Calculated properties

compound, symmetry, case, experiment, theory, remark, result
orthorhombic antiperovskite Ca₃SiO, Pnma, -, "band gap 0.87 eV (powder, diffuse reflectance)", DFT-HSE06, -, computed smallest direct gap 0.57 eV
Zn₃PCl₂F, Pm, -, -, DFT-r2SCAN, -, total magnetic moment per atom 0.0 μB per atom
Nd₃TaO₇, Cmcm, -, "Nd3TaO7 (C2221): volume 14.38 Å³/atom (298 K, diffraction)", DFT-HSE06, -, volume 14 A^3/atom
NiBe₇Zn₄, R3̄m, -, -, DFT-r2SCAN, -, computed band gap 0.0 eV
LiCd₂AlSiP₄, C2, -, -, DFT-HSE06, -, computed smallest direct gap 2.05 eV
SiAs, P6₃/mmc, -, -, DFT-r2SCAN, -, bulk modulus B 29 GPa
Zn₆Al₁₀B, P3̄m1, -, -, DFT-r2SCAN, -, volume 15 A^3/atom
(310) LaNi₂In₂ surface, C2/m, treated as non-magnetic, -, DFT-PBEsol, -, work function Φ 3.8 eV
Ba₃MoO₆, P4/m, treated as non-magnetic, -, r2SCANh, -, computed band gap 3.3 eV
NiB, Cmcm, "(111) surface, slab: large", -, DFT-r2SCAN, -, ΔE_H* (r2SCAN) -0.40 eV; ΔE_Cl* (r2SCAN) -0.87 eV; r²SCAN adsorption energy difference ΔE_H* − ΔE_Cl* 0.48 eV
CsGaS₂-mC16, -, -, -, DFT-r2SCAN, -, shear modulus 8 GPa; Young's modulus (Y) 21 GPa
CuAlGe2P4, I-4, "(100) surface, slab: large", -, the study of adsorption in HSE06+D4 (starting from r2SCAN's structures), at this coverage, H adsorption energy (HSE06+D4) 0.20 eV
W(AsO3)(AsO4), P3, neutral O vacancy, -, r2SCAN+U, -, M_tot(with vacancy) − M_tot(pristine) 0.00 μB
LiZr₂Sn₃TaO₁₃, P2₁, -, -, DFT-HSE06, -, E_f -2.5 eV per atom
(0001) Nb₂CI₂ surface, P3̄m1, -, -, r2SCAN+D4, -, specific surface energy 0.1 J m-2
(101) ZrNi₂Zn₃ surface, Imm2, -, -, RPBE, "on the Ni2Zn side of (101), next to Ni, Zn and Zr", RPBE dissociative adsorption energy of N₂ (adjacent fragments) 0.65 eV
Ho₃Er₃Ta₄B₂₀, Cmmm, -, -, r2SCAN+rVV10, -, shear modulus 223 GPa; Young's modulus (Y) 506 GPa
Nd₂Os₃B₅, C2, neutral vacant neodymium site (VNd), -, DFT-r2SCAN, 4f moments left out, M_tot(with vacancy) − M_tot(pristine) 0.00 μB
defect pyrochlore AgSbO₃, -, -, "band gap 2.3 eV (powder, spectroscopic ellipsometry)", DFT-HSE06, -, computed smallest direct gap 2.12 eV; bandgap calculated with spin–orbit coupling (SOC) 2.00 eV
Ti4CuGa11, I4/mmm, -, -, DFT-r2SCAN, -, volume 15 A^3/atom
Al₂F₇, R3m, -, -, DFT-HSE06, -, computed smallest direct gap 6.96 eV
hexagonal Y₂O₂S, -, -, band gap 4.7 eV, DFT-HSE06, -, computed smallest direct gap 4.41 eV; bandgap calculated with spin–orbit coupling (SOC) 4.12 eV
(310) CaAu₈Al₄ surface, I4/mmm, -, -, DFT-r2SCAN, -, specific surface energy 1.0 J m-2
Mg2SeS, Pnma, -, -, DFT-HSE06, -, computed band gap 3.6 eV